1. Be3Al (P-6m2): revPBE D(E) averaged from about 0.2 eV below to about 0.2 eV above EF 0.295 states/eV per atom, average electron speed at the Fermi level 8.608 10⁵ m/s
2. Zn2PbSn (#6), constrained to the Zn2PbBi lattice: GGA-PBE D(E) averaged from about 0.2 eV below to about 0.2 eV above EF 0.440 states/eV per atom, average electron speed at the Fermi level 10.18 10⁵ m/s
3. 2H-TaS2 (P63/mmc): DFT-LDA D(E) averaged from about 0.2 eV below to about 0.2 eV above EF 0.741 states/eV per atom
4. RuIr3Ni2Si3 (#156), -3% axial strain in the [0001] direction: GGA-PBEsol D(E) averaged from about 0.2 eV below to about 0.2 eV above EF 0.694 states/eV per atom, strain energy per atom 6.251 meV/atom, uniaxial stress (+ tensile, − compressive) -4.283 GPa
5. lanthanum monoselenide (LaSe) (#225), constrained to the LaS lattice: MS2 D(E) averaged from about 0.2 eV below to about 0.2 eV above EF 0.514 states/eV per atom, average electron speed at the Fermi level 7.825 10⁵ m/s
6. TaPtGe (#129), at 6 GPa: LAK D(E) averaged from about 0.2 eV below to about 0.2 eV above EF 0.632 states/eV per atom
7. NiAgCu (#156): GGA-PBEsol D(E) averaged from about 0.2 eV below to about 0.2 eV above EF 0.628 states/eV per atom, spin polarization near EF -18.92 %, largest local spin magnetic moment μ_spin 0.198 μ_B
8. NbV (#221): rSCAN D(E) averaged from about 0.2 eV below to about 0.2 eV above EF 1.255 states/eV per atom, average electron speed at the Fermi level 4.611 10⁵ m/s, spin polarization near EF -43.49 %
9. ScVH2 (#47), constrained to the ScNbH2 lattice: GGA-PBE D(E) averaged from about 0.2 eV below to about 0.2 eV above EF 0.624 states/eV per atom
10. AlCu (#166), -1.2% axial strain in the [0001] direction: rVV10 D(E) averaged from about 0.2 eV below to about 0.2 eV above EF 0.316 states/eV per atom, average electron speed at the Fermi level 9.866 10⁵ m/s, strain energy per atom 1.261 meV/atom
11. TaVSe5 (I4mm), at 1 GPa: GGA-PBEsol D(E) averaged from about 0.2 eV below to about 0.2 eV above EF 0.651 states/eV per atom
12. titanium(III) phosphide (TiP) (#194): TPSS (remark: doubtful: the average over energy may be far from the value at the Fermi level itself, and can even change the other way) D(E) averaged from about 0.2 eV below to about 0.2 eV above EF 0.351 states/eV per atom
13. yttrium dialuminide (YAl2) (#227): rSCAN D(E) averaged from about 0.2 eV below to about 0.2 eV above EF 0.528 states/eV per atom
14. PdAu3Sn (#156): RPBE+SOC D(E) averaged from about 0.2 eV below to about 0.2 eV above EF 0.424 states/eV per atom
15. LiCu (#166), constrained to the LiZn lattice: GGA-PBEsol D(E) averaged from about 0.2 eV below to about 0.2 eV above EF 0.357 states/eV per atom
16. Cd4SSe3 (P4/mmm): rev-vdW-DF2 D(E) averaged from about 0.2 eV below to about 0.2 eV above EF 0.264 states/eV per atom
17. MnPtCuNi5 (#47): GGA-PBEsol D(E) averaged from about 0.2 eV below to about 0.2 eV above EF 1.350 states/eV per atom, spin polarization near EF -29.95 %, largest local spin magnetic moment μ_spin 3.216 μ_B
18. SrTl (#221), (001) in-plane biaxial strain of +2.4%, no out-of-plane cell relaxation: r²SCAN D(E) averaged from about 0.2 eV below to about 0.2 eV above EF 0.543 states/eV per atom, average electron speed at the Fermi level 8.597 10⁵ m/s, strain energy per atom 8.228 meV/atom, half-trace of the in-plane stress tensor (compression negative) 1.518 GPa
19. TlAl2CAs (#99): GGA-PBE (remark: doubtful) D(E) averaged from about 0.2 eV below to about 0.2 eV above EF 0.090 states/eV per atom
20. TaWSe4, two-dimensional structure: rSCAN D(E) averaged from about 0.2 eV below to about 0.2 eV above EF 0.475 states/eV per atom
21. KCo2Se2 (I4/mmm), at 1.5 GPa: RPBE (remark: doubtful: it relaxed to a cell whose proportions differ from the given one's by over 8%) D(E) averaged from about 0.2 eV below to about 0.2 eV above EF 0.785 states/eV per atom, spin polarization near EF -57.86 %, largest local spin magnetic moment μ_spin 2.075 μ_B [expt.: KCo2Se2 (I4/mmm) at ambient pressure: ordered moment = 0.6 μB (for Co, powder neutron diffraction)]
22. In2NTe (#166): r²SCAN D(E) averaged from about 0.2 eV below to about 0.2 eV above EF 0.361 states/eV per atom, average electron speed at the Fermi level 7.423 10⁵ m/s
23. rock-salt zirconium(III) nitride: GGA-PBE D(E) averaged from about 0.2 eV below to about 0.2 eV above EF 0.342 states/eV per atom, average electron speed at the Fermi level 9.986 10⁵ m/s, Drude plasma energy ħω_p averaged over directions 8.714 eV, ρ0λ averaged over transport directions 6.690 10⁻¹⁶ Ω m² [expt.: ZrN (Fm-3m): plasma energy = 7.35 eV (film, 295 K, Drude-Lorentz fit to published optical spectra)]
24. C11b tungsten silicide, +1.2% axial strain in the [110] direction: GGA-PBEsol D(E) averaged from about 0.2 eV below to about 0.2 eV above EF 0.084 states/eV per atom, strain energy per atom 2.748 meV/atom, uniaxial stress (+ tensile, − compressive) 5.466 GPa
25. V2MnNi (#123): DFT-LDA D(E) averaged from about 0.2 eV below to about 0.2 eV above EF 1.283 states/eV per atom, average electron speed at the Fermi level 2.350 10⁵ m/s
26. TiMo (#221): DFT-LDA D(E) averaged from about 0.2 eV below to about 0.2 eV above EF 1.614 states/eV per atom, average electron speed at the Fermi level 4.422 10⁵ m/s
27. disilver telluride (Ag2Te) (#64): DFT-LDA D(E) averaged from about 0.2 eV below to about 0.2 eV above EF 0.111 states/eV per atom
28. HfZrN2 (C2/m), -3.6% uniaxial strain along [010]: GGA-PBEsol D(E) averaged from about 0.2 eV below to about 0.2 eV above EF 0.302 states/eV per atom
29. WTiSe2Te2 (#187), biaxially strained by +1% in the (0001) plane: rev-vdW-DF2 (remark: doubtful: the average over energy may be far from the value at the Fermi level itself, and can even change the other way) D(E) averaged from about 0.2 eV below to about 0.2 eV above EF 0.522 states/eV per atom
30. Mn2NiGaN (#123): GGA-PBEsol D(E) averaged from about 0.2 eV below to about 0.2 eV above EF 0.570 states/eV per atom, spin polarization near EF -0.34 %, largest local spin magnetic moment μ_spin 1.606 μ_B
31. NbW2Mo (#35), biaxially strained by -2% in the (010) plane: MS2 D(E) averaged from about 0.2 eV below to about 0.2 eV above EF 0.410 states/eV per atom, average electron speed at the Fermi level 7.650 10⁵ m/s
32. TiNbC2 (#123): DFT-LDA D(E) averaged from about 0.2 eV below to about 0.2 eV above EF 0.312 states/eV per atom, average electron speed at the Fermi level 6.489 10⁵ m/s